Simulation summary

Co2Ag2CuIr in C2/m by r2SCAN meta-GGA => total magnetic moment per atom 0.8 Bohr magnetons per atom
VInCaF6 in P312, trigonal, ε = +2% along [0001], all other strain components zero by DFT (PBEsol) => total magnetic moment per atom 0.2 Bohr magnetons per atom
Fe2Ca3O6 in R-3c, rhombohedral by r2SCAN meta-GGA => total magnetic moment per atom 0.5 Bohr magnetons per atom
URhAl in P-62m, +1.5% uniaxial strain along [0001] by HISS => total magnetic moment per atom 0.7 Bohr magnetons per atom [observed: unstrained URhAl (P-62m): saturation moment per atom = 0.35 μB (single crystal, 2 K, SQUID magnetometry)]
Co5In2Ni in R3m, +2% biaxial strain in the (10-10) plane, other dimensions held by r2SCAN meta-GGA => total magnetic moment per atom 1.2 Bohr magnetons per atom
CuNpNO in P4/nmm, tetragonal by PBEsol+SOC => total magnetic moment per atom 0.7 Bohr magnetons per atom
Ni7Co2Fe3 in C2, monoclinic, +2% biaxial strain in (001), no Poisson relaxation by mBEEF => total magnetic moment per atom 1.5 Bohr magnetons per atom
Co3CaSiGe3O12 in R-3, rhombohedral by HSE06 hybrid DFT => total magnetic moment per atom 0.5 Bohr magnetons per atom
BaFeSbO6 in P312, spins alternating (0001) planes by OFR2 => total magnetic moment per atom 0.0 Bohr magnetons per atom
PdPt6Fe5 in Cmmm, orthorhombic by TM => total magnetic moment per atom 1.5 Bohr magnetons per atom
L10 NiPt in P4/mmm, +1.5% shear strain between [001] and [100] by r2SCAN meta-GGA => total magnetic moment per atom 0.6 Bohr magnetons per atom [observed: unstrained Ni0.5Pt0.5 (alloy, Fm-3m): saturation moment per atom = 0.22 μB (average moment per atom)]
FeCoPt4 in P21/m by BEEF-vdW => total magnetic moment per atom 1.0 Bohr magnetons per atom
Ni5Fe3 in R-3m, rhombohedral, pressure: 2.5 GPa by DFT (PBEsol) => total magnetic moment per atom 1.3 Bohr magnetons per atom
AlCr4CuSe8 in F-43m, cubic by DFT-LDA => total magnetic moment per atom 0.9 Bohr magnetons per atom
Ti2CrMo in P4/mmm, on the lattice of V2CrMo by r2SCAN meta-GGA => total magnetic moment per atom 0.6 Bohr magnetons per atom
CrLa2MgO6 in R-3, rhombohedral, +0.8% isotropic strain within the (0001) plane by DFT (PBEsol) => total magnetic moment per atom 0.2 Bohr magnetons per atom